Calculated properties

the study of adsorption in HSE06 (starting from r2SCAN's structures) predicts that AgVOF<sub>4</sub>(001) surface (P2<sub>1</sub>/c, #14) has an E<sub>ads</sub> of CO (HSE06) of -0.29 eV. r2SCAN+rVV10 gives Y<sub>6</sub>GaSe<sub>4</sub>S (C2/m, #12) a magnetic moment per atom of 0.00 μ_B/atom. r2SCAN+rVV10 predicts that CuAu-type CuInS<sub>2</sub> has a formation enthalpy of -0.63 eV atom⁻¹. As measured, CuInS2 (I-42d) has a formation enthalpy of -222 kJ/mol (give or take 0.034, from 902 to 1,110 K, by Knudsen-cell mass spectrometry). r²SCAN predicts that Ti<sub>5</sub>ZnSb<sub>2</sub> (I4/mcm, #140) has a surface energy of the most stable facet and termination of 1.35 J/m2. r²SCAN predicts that VO (Pmmn, #59) has a theoretical E<sub>g</sub> (direct) of 1.91 eV. derived from HSE06, and from the study of self-trapping (r2SCAN, with the carrier's self-interaction removed), with any spin-orbit correction predicts that chalcopyrite MgSiN<sub>2</sub> has a theoretical E<sub>g</sub> (incl. any SOC shift) − STH level depth of 3.77 eV. HSE06 predicts that Sr5Si2N6 (C2/c) has a theoretical energy band gap of 2.52 eV. HSE06, as a correction to r2SCAN+rVV10 predicts that the (201) surface of GeSiSe3 (C2/m) has a HSE06 depth of the valence band maximum below the vacuum level of 6.00 eV and a HSE06 electron affinity of 4.54 eV. r2SCAN+rVV10 predicts that Sb2OF8 (C2/c) has a mass per unit volume of 4.80 g cm⁻³, a signed distance to the hull of all other phases (positive above) of 7 meV per atom and a cohesive energy per atom of 3.73 eV atom⁻¹. vdW-DF3-opt2 gives Sr(331) surface (Fm-3m, #225) a γ<sub>surf</sub> of 0.48 J/m2. r2SCAN+rVV10 gives LiBa2Cu (P63/mmc) a formation enthalpy of 0.06 eV atom⁻¹. r²SCAN predicts that Co<sub>2</sub>Si (Amm2, #38) has a mass per unit volume of 7.55 g cm⁻³, a signed distance to the hull of all other phases (positive above) of 72 meV per atom, a cohesive energy per atom of 4.96 eV atom⁻¹ and a D(E<sub>F</sub>) of 0.64 per eV per atom. Experimentally, Co2Si (α (orthorhombic), Pnma) has a density of 7.42 g/cm³. r²SCAN predicts that In12(PClF5)(PF6)11 (Cm) has a magnetic moment per atom of 0.00 μ_B/atom. HSE06 gives Ag<sub>3</sub>AsSe<sub>4</sub> (Pmn2<sub>1</sub>, #31) a theoretical E<sub>g</sub> (direct) of 0.89 eV and a theoretical E<sub>g</sub>^SOC of 0.85 eV. r²SCAN gives PtAs2 (Pa-3) a lowest antisite pair formation energy of 4.40 eV. r²SCAN predicts that the (0001) surface of Ba5Nb4O15 (P-3m1) has a γ<sub>surf</sub> of 0.66 J/m2.